Computed values

compound & space group & system & functional & remark & result & experiment \\
\hline
Cs₂TaOBr₅ & No. 107 & - & RS-DDH & - & calculated band-gap energy 4.37 eV & - \\
orthorhombic Bi$_{2}$S$_{3}$ & - & -0.75% biaxial strain in the (100) plane & GW (G0W0@r2SCAN) & - & calculated band-gap energy 1.86 eV & unstrained Bi2S3 (Pnma): band gap = 1.3 eV (298 K) \\
In$_{2}$Tl$_{2}$BrCl$_{5}$ & P1, no. 1 & - & r²SCAN & - & bulk modulus B$_{0}$ 14 GPa & - \\
Föppl-structure LiO & - & +1.5% shear strain between [0001] and [11-20] & r²SCAN & - & static k value 8.7 & - \\
chalcopyrite ZnSiP$_{2}$ & - & +1.5% biaxial strain in the (001) plane, other dimensions held & MACE-MPA-0+D3(BJ) (machine-learned potential) & - & elastic strain energy 5.772 meV atom⁻¹; avg. in-plane stress (+ = tension) 3.137 GPa & - \\
Si$_{7}$C & Pmm2, no. 25 & -0.8% uniaxial strain along [100] & vdW-DF2 & - & cell volume per atom 18.2 Å³ per atom & - \\
AlMn$_{2}$Ge & I4mm, no. 107 & - & LDA & - & softest optical mode frequency at q = 0 (negative if unstable) 113.8 cm^-1 & - \\
HgZn$_{2}$LaSi & I4mm, no. 107 & - & optB86b-vdW & doubtful: it includes the strain energy of another functional's geometry & enthalpy of formation -0.42 eV/atom & - \\
Ti4WMo3C4 & R3m & - & r2SCAN+SOC & - & cell volume per atom 12.6 Å³ per atom & - \\
CaLaRh2 & Fm-3m & - & optB88-vdW & - & mean density of states in a window of roughly ±0.2 eV centred on E$_{F}$ 0.534 states/eV per atom; average Fermi velocity 5.222 10⁵ m/s & - \\
Sc$_{2}$CF$_{2}$ & R$\bar{3}$m, no. 166 & +2.25% biaxial strain in the (0001) plane & HSE06+D3 & - & softest optical mode frequency at q = 0 (negative if unstable) 170.6 cm^-1 & - \\
Sn$_{2}$ZnMg$_{3}$O$_{8}$ & R$\bar{3}$m, no. 166 & - & rigid-ion Morse (force field) & - & cell volume per atom 11.5 Å³ per atom & - \\
scheelite-type MoBaO$_{4}$ & I4$_{1}$/a, no. 88 & +2.4% uniaxial strain along [100] & SevenNet-0 (machine-learned potential) & - & cell volume per atom 17.6 Å³ per atom & unstrained MoBaO4 (I41/a): volume = 16.67 Å³/atom (298 K, diffraction) \\
Zn$_{2}$AgTi & Fm$\bar{3}$m, no. 225 & - & PBEsol+SOC & - & softest optical mode frequency at q = 0 (negative if unstable) 150.4 cm^-1 & - \\
BiBa$_{2}$Li$_{2}$As & P$\bar{6}$m2, no. 187 & - & PET-OMat-S+D3(BJ) (machine-learned potential) & - & G$_{H}$ 24.58 GPa; aggregate Young's modulus Y (VRH) 59.00 GPa; elastic tensor component C$_{11}$ 70.03 GPa; elastic tensor component C$_{12}$ 15.01 GPa; elastic tensor component C$_{13}$ 21.24 GPa; elastic tensor component C$_{33}$ 44.46 GPa & - \\
KNaZn2P2 & P4mm & on the lattice of RbNaZn2P2 & GGA-PBEsol & - & softest optical mode frequency at q = 0 (negative if unstable) 93.30 cm^-1 & - \\
In$_{2}$La$_{4}$O & I4/mmm, no. 139 & - & GGA-PBEsol & - & mean density of states in a window of roughly ±0.2 eV centred on E$_{F}$ 0.871 states/eV per atom; G$_{H}$ 17.60 GPa; aggregate Young's modulus Y (VRH) 47.85 GPa; elastic tensor component C$_{11}$ 108.9 GPa; elastic tensor component C$_{12}$ 38.45 GPa; elastic tensor component C$_{13}$ 40.67 GPa & - \\
AlCo$_{3}$Nb$_{2}$ & Cmmm, no. 65 & - & GGA-PBEsol & - & enthalpy of formation -0.24 eV/atom & - \\
Au$_{2}$MgF$_{8}$ & C2/m, no. 12 & -1.5% biaxial strain in the (001) plane & HSE06+D3(BJ) & without LO-TO splitting & top zone-centre optical mode 649 cm^-1 & - \\
BiCuLi$_{2}$ & F$\bar{4}$3m, no. 216 & - & GGA-PBEsol & - & cell volume per atom 16.7 Å³ per atom & - \\
CuCa$_{2}$Sr & P4mm, no. 99 & - & GGA-PBEsol & - & mean density of states in a window of roughly ±0.2 eV centred on E$_{F}$ 0.934 states/eV per atom; average Fermi velocity 3.291 10⁵ m/s; G$_{H}$ 12.60 GPa; aggregate Young's modulus Y (VRH) 31.96 GPa; elastic tensor component C$_{11}$ 50.53 GPa; elastic tensor component C$_{12}$ 5.71 GPa & - \\
Cs₂ZnI₃Cl & No. 71 & - & LDA & doubtful: it includes the strain energy of another functional's geometry & enthalpy of formation -1.46 eV/atom & - \\
Tl$_{3}$AsSe$_{3}$ & R3m, no. 160 & at 0.5 GPa & HSE03 & - & softest optical mode frequency at q = 0 (negative if unstable) 17.53 cm^-1 & - \\
RhTa & Cmcm, no. 63 & - & MACE-MPA-0 (machine-learned potential) & - & cell volume per atom 16.1 Å³ per atom & - \\